Calculated properties

HfTeS (No. 62) by r2SCAN -> volume per atom 28.6 Å^3/atom
AuBe (2 1 0) surface (No. 221) by PBE (remark: perhaps lowered by a distortion) -> E$_{surf}$ 1.03 J m-2
TlY$_{2}$CuSe$_{4}$ (No. 160) by r2SCAN -> mass density 6.06 g cm⁻³, energy relative to the most stable decomposition products 23 meV atom⁻¹, cohesive energy 4.55 eV atom⁻¹
PtPb (P63/mmc) by r2SCAN+rVV10 -> E$_{f}$ -0.28 eV atom⁻¹; vs observed: formation enthalpy = -69.39 kJ/mol, or -0.3596 eV/atom (high-temperature direct synthesis calorimetry)
ReO3-type scandium fluoride (1 0 0) surface by r2SCAN+rVV10 -> E$_{surf}$ 0.74 J m-2
H|Ge2Si1|H at −0.48% strain with 6×10¹² holes per cm² by our DFT code (LDA, charged gate) -> energy-gap Stark shift 23 meV, applied gate voltage -0.433 V, capacitance-equivalent thickness (CET) 1.75 nm
Nb$_{2}$Ru$_{2}$Sb$_{2}$H (No. 8), ISPIN = 1 by r2SCAN -> E$_{f}$ -0.30 eV atom⁻¹
Th16As2O29 (Fmm2) by r2SCAN -> E$_{f}$ -3.79 eV atom⁻¹
Ba$_{2}$Rh$_{3}$IrP$_{4}$ (No. 115) by r2SCAN -> volume per atom 19.9 Å^3/atom
HfO2: monoclinic HfO2 with 1 O and 3 H added, in charge state −1, structure b96907 by our DFT code (PBEsol) -> E$_{rel}$ (start = 0) -2.49 eV
ScTi$_{10}$As$_{12}$ (No. 156) by r2SCAN -> volume per atom 17.9 Å^3/atom
ZnAl2Rh2O7 (P63mc) by r2SCAN -> K$_{0}$ 228 GPa
ScCu2Al (Fm-3m), (100) surface by PBE -> E$_{surf}$ 1.65 J m-2
Cs$_{2}$Sn$_{2}$O$_{3}$ (No. 119) by r2SCAN+rVV10 -> mass density 5.09 g cm⁻³, energy relative to the most stable decomposition products 103 meV atom⁻¹, cohesive energy 3.96 eV atom⁻¹; vs observed: Cs2Sn2O3 (orthorhombic, Pnma): density = 4.84 g/cm³
SiC: 4H-SiC with 2 Al, 1 C and 1 N added, and 2 Si removed, in charge state −2, structure 60666f by our DFT code (PBEsol) -> E$_{rel}$ (start = 0) 0.49 eV
WS$_{2}$ with a WSe$_{2}$ content of 50% and niobium doping of 10^19.6 cm⁻³, for a growth temperature of 900 °C and an anion share of 0.7 by VASP (PBEsol with hybrid band edges) (remark: in holes, at the solubility limit) -> log10 of the doping limit in cm⁻³ 20.48
simulated CF$_{2}$(CN)$_{2}$ by VASP (PBE-MBD) -> lattice energy (U) 37.2 kJ mol⁻¹, mass density 1.54 g cm⁻³
CaPdSb (1 1 0) surface (No. 216) by r2SCAN -> vacuum work function 3.45 eV
Ba$_{2}$Au (0001) surface (No. 164) by PBE -> E$_{surf}$ 0.16 J m-2
CoTaTe$_{2}$ (No. 14), compare: structure by LDA -> volume V calculated within the local density approximation (LDA) 21.05 Å^3/atom, LDA formation energy -0.365 eV atom⁻¹, largest atomic magnetic moment in the local density approximation 0.00 μB; vs observed: volume = 22.21 Å³/atom (298 K, diffraction)
Ba$_{2}$BiInO$_{6}$ (No. 148) by HSE06 -> computed lowest direct bandgap 1.47 eV, mass density 7.69 g cm⁻³
Zr$_{2}$Al$_{4}$C$_{5}$ (No. 166) by r2SCAN -> E$_{f}$ -0.51 eV atom⁻¹
ScOsSi (No. 129) by r2SCAN -> volume per atom 17.5 Å^3/atom
Sm5AgS8 (I-4), (100) surface by the study of adsorption in HSE06+D4 (starting from PBEsol's structures) -> ΔE$_{ads}$(CO) at the HSE06-D4 level -0.53 eV
rutile tin dioxide (No. 136) by r2SCAN -> net magnetic moment μ 0.00 μ_B/atom
Ce$_{3}$Ta$_{2}$N$_{6}$ (1 0 3) surface (No. 139) by r2SCAN -> E$_{surf}$ 1.37 J m-2
Ac$_{2}$O$_{2}$Te (No. 139) by r2SCAN+rVV10 -> mass density 8.38 g cm⁻³, energy relative to the most stable decomposition products -244 meV atom⁻¹, cohesive energy 6.50 eV atom⁻¹
Li$_{6}$O(O$_{2}$)$_{2}$ (No. 164) by r2SCAN -> net magnetic moment μ 0.00 μ_B/atom
samarium aluminate (1 1 2) surface (No. 62) by r2SCAN (remark: 4f levels left out) -> valence band maximum below the vacuum level 6.68 eV
Y$_{2}$H$_{3}$Se (No. 129) by r2SCAN+rVV10 -> computed VBM–CBM gap 0.00 eV
Si: the Si(001) surface with 1 N and 3 H added, structure e96cd2 by our DFT code (PBEsol) -> E$_{rel}$ (start = 0) -1.38 eV
SiGe on −0.6%-strained Si$_{2}$Ge$_{5}$Sn by PBEsol -> unsigned barrier strain 2.41 %